Formula  Space group  System  measured  Method  Remark  Static permittivity
CuAu-ordered AlGaAs2  P-4m2  -1.5% biaxial strain in the (110) plane  -  DFT-PBE  doubtful  13.8
TiO2 (anatase)  -  -  static permittivity 31 (anatase, average over directions)  DFT-PBE  -  59.4
tetragonal HfZrO4  P-4m2  -  Hf0.5Zr0.5O2 (ferroelectric orthorhombic, Pca21): static permittivity 40 (film, 10 nm, C-V measurement)  DFT-PBEsol  -  55.3
Rb2ClBr  P4/mmm  +3% biaxial strain in the (001) plane, other dimensions held  -  DFT-PBE  -  14.2
wurtzite GaP  -  -  GaP (zincblende, F-43m): static permittivity 11.1 (298 K)  DFT-PBE  doubtful  12.5
wurtzite ZnS  -  ε_[11-20] = -2%, uniaxial  unstrained ZnS (β, F-43m): static permittivity 8.3  DFT-PBEsol  -  8.8
LiI  P63mc  +2.4% biaxial strain in the (0001) plane  unstrained LiI (Fm-3m): static permittivity 16.85  DFT-PBE  -  5.4
MgZnSe2  P3m1  -  -  DFT-PBE  -  9.0
cubic Ba2ZrSnO6  Fm-3m  -  -  DFT-PBE  -  28.0
antifluorite Li2S  Fm-3m  -  -  DFT-PBE  -  7.7
orthorhombic AgAlO2  -  -1.2% biaxial strain parallel to (010)  -  DFT-PBEsol  doubtful  9.5
AlGaO3  R3c  +2% biaxial strain in the (11-20) plane, other dimensions held  -  DFT-PBEsol  -  14.1
cubic CaS  Fm-3m  using the SrS cell parameters  unstrained CaS (Fm-3m): static permittivity 9.3  DFT-PBEsol  -  19.6
rhombohedral ScInGa2O6  R3  +2.4% biaxial strain parallel to (0001)  -  DFT-PBE  -  20.0
tetragonal Al3PAs2  I-4m2  -  -  DFT (r2SCAN)  -  10.0
monoclinic Sc4In3N7  C2/m  uniaxially strained by +2% along [010], zero transverse strain  -  DFT-PBE  -  62.9